Calculated properties

| Compound | Symmetry | System | experimental value | Method | Cell volume per atom [Å³ per atom] |
|---|---|---|---|---|---|
| TaGe2 | P6222 | - | volume = 15.79 Å³/atom (diffraction) | r2SCANh | 16 |
| NdLaTe3 | Pnma | - | - | r2SCAN+rVV10 | 33 |
| In2LiAsSe2 | I-4m2 | - | - | r2SCAN+rVV10 | 27 |
| Hf24C8P8H | Pmm2 | no spin | - | DFT-r2SCAN | 16 |
| TlLiTe2 | I-42d | - | - | r2SCAN+rVV10 | 34 |
| Ti7HfCa32N32 | P1 | - | - | r2SCANh | 16 |
| RhYGe | Pnma | - | - | DFT-r2SCAN | 19 |
| FeY3Ge3 | C2/m | - | - | DFT-r2SCAN | 21 |
| SrO2 | I4/mmm | - | volume = 13.76 Å³/atom (diffraction) | DFT-r2SCAN | 14 |
| ScAsO3 | Pnma | - | - | DFT-r2SCAN | 12 |
| KBiS2 | R-3m | - | volume = 27.18 Å³/atom (293 K, diffraction) | DFT-r2SCAN | 27 |
| AlTi2C MAX phase | P63/mmc | - | - | DFT-r2SCAN | 14 |